Calculated properties

At the DFT (LDA) level, WMo₄ [Fmmm, #69] ((001) biaxial strain, ε = +2%) shows a theoretical bandgap energy of 0.00 eV.
At the GW (G₀W₀@PBE) level, LiNiO₆I [P312, #149] shows a theoretical bandgap energy of 2.36 eV.
At the HSEsol level, HfGeO₄ (hafnium germanate) [Cmmm, #65] shows a theoretical bandgap energy of 3.28 eV.
As measured, YTaO4 (phase not stated) at ambient pressure has an optical gap of 5.0 eV (luminescence excitation spectrum). At the GW (G₀W₀@PBE) level, YTaO4 [P-4m2] (at 9 GPa) shows a theoretical bandgap energy of 3.64 eV.
According to DFT-PBEsol, RbOH (rubidium hydroxide) [P2₁/m, #11] ((010) biaxial strain, ε = +0.75%) has a theoretical bandgap energy of 3.16 eV.
At the DFT-PBEsol level, RuSTe [Cm, #8] shows a theoretical bandgap energy of 0.00 eV.
At the DFT (LDA) level, AgH₄AsO₄ [P2/m, #10] shows a theoretical bandgap energy of 0.81 eV.
At the WC level, AcBr₃ (actinium(III) bromide) [P6₃/m, #176] shows a theoretical bandgap energy of 4.01 eV.
According to DFT-r2SCAN, SrAg₂Zn₂ [I4/mmm, #139] has a theoretical bandgap energy of 0.00 eV.
Measurements on unstrained MgSiO3 (enstatite, Pbca) find a band gap of 8.8 eV (300 K, normal-incidence specular reflectance). At the HSE06@PBE level, MgSiO₃ (magnesium metasilicate) [C2/m, #12] ([010] axis strained uniaxially by +1.5%) shows a theoretical bandgap energy of 6.15 eV.
At the DFT-HSE06 level, Pb₄SeTe₃ [R-3m, #166] ([11-20] axis strained uniaxially by -3%) shows a theoretical bandgap energy of 0.86 eV.
At the HSEsol level, AuCuO [Cmme, #67] shows a theoretical bandgap energy of 1.27 eV.
According to WC, AlGaSb₂ [P-4m2, #115] has a theoretical bandgap energy of 0.26 eV.
At the DFT-PBEsol level, Hf₃TiO₈ [Amm2, #38] shows a theoretical bandgap energy of 2.76 eV.
According to PBE0, Ta₃NbO₁₀ [Pm, #6] has a theoretical bandgap energy of 4.18 eV.
At the DFT-HSE06 level, ScInN₂ [P4/mmm, #123] shows a theoretical bandgap energy of 1.66 eV.
According to DFT-PBEsol, SrZr3O6 [P4/mmm] (on the lattice of SrTi3O6) has a theoretical bandgap energy of 0.00 eV.
At the DFT-r2SCAN level, RuPtGeSi [Pmn2₁, #31] shows a theoretical bandgap energy of 0.00 eV.
Experiment gives unstrained SiC (4H, P63mc) a band gap of 3.28 eV (300 K). At the revPBE level, 4H-carborundum [P6₃mc, #186] ((0001) biaxial strain, ε = -0.8%) shows a theoretical bandgap energy of 2.17 eV.
When LiGaSe2 (Pna21) is measured, the band gap is 3.57 eV. At the DFT-PBE level, LiGaSe2 [Ama2] shows a theoretical bandgap energy of 0.38 eV.
When unstrained LaGaO3 (orthorhombic perovskite, Pnma) is measured, the band gap is 4.4 eV. At the r2SCAN+D4 level, LaGaO₃ (lanthanum gallium oxide) [Imma, #74] ((010) biaxial strain, ε = +1.5%) shows a theoretical bandgap energy of 4.06 eV.
At the DFT-PBEsol level, InGa2N3 [Cmc21] (-1.5% uniaxial strain along [100], other dimensions held) shows a theoretical bandgap energy of 0.82 eV.
At the TPSS level, Li₅PS₄Cl₂ [Amm2, #38] ([010] axis strained uniaxially by -0.75%) shows a theoretical bandgap energy of 2.96 eV.
As measured, unstrained SiO2 (P42/mnm) has an optical gap of 8.75 eV (single crystal, 290 K, optical absorption threshold). At the HSE06@PBE level, stishovite (silicon(IV) oxide) [P4₂/mnm, #136] (+2.4% axial strain along [110] at fixed cross-section) shows a theoretical bandgap energy of 6.82 eV.